Calculated properties

With r2SCAN+U, we obtain for SrFe$_{2}$Se$_{4}$O$_{12}$ in P2/m an E$_{f}$ of -1.45 eV/atom.
Calculations on ZrU$_{2}$S$_{6}$ in C2/m with r2SCAN+rVV10 yield an E$_{f}$ of -1.71 eV/atom.
With r2SCAN meta-GGA, we obtain for LaRhAuSn2 in P4/nmm an E$_{f}$ of -0.78 eV/atom.
With r2SCAN meta-GGA, we obtain for In$_{2}$CuZr in P4/mmm an E$_{f}$ of -0.28 eV/atom.
With r2SCAN+rVV10, we obtain for Sn$_{6}$SbTe$_{3}$Se$_{2}$ in C2/m an E$_{f}$ of -0.26 eV/atom.
With r2SCAN meta-GGA, we obtain for Bi$_{2}$PdFeTi$_{2}$ in I$\bar{4}$2d an E$_{f}$ of -0.25 eV/atom.
Calculations on Sn$_{3}$SeS$_{2}$ in C2/c with r2SCAN+rVV10 yield an E$_{f}$ of -0.43 eV/atom.
With r2SCAN meta-GGA, we obtain for Sn$_{2}$Y in Cmcm an E$_{f}$ of -0.64 eV/atom. Experiment gives it a formation enthalpy of -194.5 kJ/mol, or -0.6721 eV/atom (direct isoperibol calorimetry).
With r2SCAN+rVV10, we obtain for Ga$_{3}$CsS$_{5}$ in P2$_{1}$/c an E$_{f}$ of -1.05 eV/atom.
With r2SCAN meta-GGA, we obtain for MgCa$_{2}$Sr$_{3}$ in Cmmm an E$_{f}$ of 0.02 eV/atom.
Calculations on trigonal BaSi$_{2}$ with r2SCAN meta-GGA yield an E$_{f}$ of -0.42 eV/atom. Measurements on BaSi2 (Pnma) find a formation enthalpy of -140 kJ/mol (powder, Knudsen effusion vapour pressures).
Calculations on RhCs$_{4}$O$_{4}$ in I4/m with r2SCAN+rVV10 yield an E$_{f}$ of -1.33 eV/atom.
With r2SCAN meta-GGA, we obtain for Ni2HfAl in P63/mmc an E$_{f}$ of -0.65 eV/atom. Experimentally, Ni2HfAl (Fm-3m) has a formation enthalpy of -232.8 kJ/mol (high-temperature direct synthesis calorimetry).
With r2SCAN+rVV10, we obtain for AgNaSbBr$_{6}$ in P312 an E$_{f}$ of -0.75 eV/atom.
With r2SCAN meta-GGA, we obtain for Ti2MnCo5B2 in P4/mbm an E$_{f}$ of -0.45 eV/atom.
Calculations on BaYAgTe3 in C2/m with r2SCAN+rVV10 yield an E$_{f}$ of -1.43 eV/atom.